How well do first-principles methods describe LiMg3(PO4)(P2O7) (Pnma)?

Volume
- expt.: 11.06 Å³/atom (298 K, diffraction)
- calculated, DFT (r2SCAN): 11.04 Å³/atom